First-principles data

Crystal; Symmetry; Method; Remark; Result; lab value
Mg2VN2F; #194; hybrid DFT (HSE06); -; calculated least direct gap 1.33 eV; -
silicon ditelluride; #33; hybrid DFT (HSE06); -; calculated least direct gap 1.95 eV; -
TiO(SeO3); Pc; r2SCAN+rVV10; -; calculated least direct gap 2.82 eV; -
magnesium zinc bromide (MgZnBr4); #110; hybrid DFT (HSE06); -; calculated least direct gap 5.03 eV; -
BN; F-43m; hybrid DFT (HSE06); -; "calculated least direct gap 10.65 eV; density 3.54 g/cm³"; "density 3480 kg/m³ (cubic (β)); BN (hexagonal (h-BN), P63/mmc): smallest direct gap 6.45 eV (film, doped, 300 K, photocurrent excitation spectroscopy)"
zinc-blende cadmium sulfide; #216; hybrid DFT (HSE06); -; "calculated least direct gap 2.10 eV; calculated band gap with spin-orbit coupling 2.07 eV; density 4.70 g/cm³; energy above competing phases -429 meV/atom"; band gap 2.42 eV (sphalerite, 298 K), density 4.82 g/cm³ (cubic)
zinc cobalt sulfide (Zn3CoS4); #215; hybrid DFT (HSE06); -; calculated least direct gap 3.18 eV; -
cesium cadmium telluride (Cs2Cd3Te4); #72; hybrid DFT (HSE06); -; "calculated least direct gap 2.49 eV; calculated band gap with spin-orbit coupling 2.23 eV"; band gap 2.45 eV (single crystal, direct, undoped), band gap 2.45 eV (direct)
Ca7(CN2)3F8; R-3m; r2SCANh; -; "calculated least direct gap 4.71 eV; density 2.73 g/cm³; energy above competing phases 7 meV/atom"; -
CsAg3Hg2SnAs4Te2Se10; #1; hybrid DFT (HSE06); -; "calculated least direct gap 1.27 eV; calculated band gap with spin-orbit coupling 1.23 eV"; -
mercury cadmium oxide (HgCd5O6); #12; hybrid DFT (HSE06); -; "calculated least direct gap 0.32 eV; calculated band gap with spin-orbit coupling 0.23 eV; density 8.98 g/cm³; energy above competing phases 53 meV/atom"; -
plutonium vanadium oxide (PuV4O12); #60; hybrid DFT (HSE06); -; calculated least direct gap 3.32 eV; -
yttrium tungsten molybdenum oxide (YWMoO6); #149; hybrid DFT (HSE06); -; "calculated least direct gap 1.93 eV; calculated band gap with spin-orbit coupling 1.79 eV"; -
Li3UO3N; #194; DFT (r2SCAN); -; calculated least direct gap 1.09 eV; -
Cu2CdSiTeSe3; #8; hybrid DFT (HSE06); -; "calculated least direct gap 1.40 eV; density 5.46 g/cm³; energy above competing phases 13 meV/atom"; -
potassium neodymium fluoride (KNdF4); #174; hybrid DFT (HSE06); 4f levels left out; "calculated least direct gap 9.33 eV; calculated band gap with spin-orbit coupling 9.30 eV"; -
Ba2ZrON2; #129; B3LYP; -; "calculated least direct gap 2.28 eV; density 5.65 g/cm³; energy above competing phases 12 meV/atom"; -
CuSi2N3; #44; hybrid DFT (HSE06); -; "calculated least direct gap 3.40 eV; density 4.59 g/cm³; energy above competing phases 127 meV/atom"; -
thallium palladium iodide (Tl4PdI6); #128; hybrid DFT (HSE06); -; calculated least direct gap 1.42 eV; -
sodium niobium selenide (Na2NbSe3); #12; hybrid DFT (HSE06); -; calculated least direct gap 1.30 eV; -
tin disulfide; #166; HSE06+D3; -; "calculated least direct gap 2.52 eV; density 4.65 g/cm³; energy above competing phases -81 meV/atom"; "SnS2 (CdI2 type, P-3m1): smallest direct gap 2.88 eV (single crystal, forbidden direct transitions, optical absorption); SnS2 (α): density 4.5 g/cm³"
vacancy-ordered double perovskite cesium tellurium chloride; -; hybrid DFT (HSE06); -; calculated least direct gap 3.52 eV; -
cadmium diarsenide; #41; hybrid DFT (HSE06); -; calculated least direct gap 1.53 eV; -
rutile HfO2; P42/mnm; hybrid DFT (HSE06); -; "calculated least direct gap 5.65 eV; density 9.26 g/cm³; energy above competing phases 33 meV/atom"; "HfO2 (phase not stated): smallest direct gap 5.9 eV; HfO2 (tetragonal, P42/nmc): density 10010 kg/m³"
silver nickel gallium telluride (Ag2NiGa2Te5); #5; r2SCANh; -; "calculated least direct gap 1.05 eV; density 5.91 g/cm³; energy above competing phases 36 meV/atom"; -
Cu3VSeS3; #36; hybrid DFT (HSE06); -; "calculated least direct gap 2.06 eV; calculated band gap with spin-orbit coupling 1.89 eV"; -
thallium mercury aluminum chloride (Tl2Hg4AlCl9); #1; HSEsol; -; "calculated least direct gap 4.24 eV; calculated band gap with spin-orbit coupling 3.92 eV; density 5.17 g/cm³; energy above competing phases 33 meV/atom"; -
LiYMgMoN4; #7; hybrid DFT (HSE06); -; "calculated least direct gap 3.81 eV; calculated band gap with spin-orbit coupling 3.61 eV"; -
silver bismuth tungsten oxide (Ag2Bi4WO10); #7; hybrid DFT (HSE06); -; calculated least direct gap 2.29 eV; -
CaLaH3F2; #115; DFT-PBEsol; -; calculated least direct gap 2.96 eV; -
Cd3Si6As8; #212; hybrid DFT (HSE06); -; calculated least direct gap 1.88 eV; -
rubidium copper tantalum telluride (Rb2CuTaTe4); #70; hybrid DFT (HSE06); -; calculated least direct gap 2.13 eV; -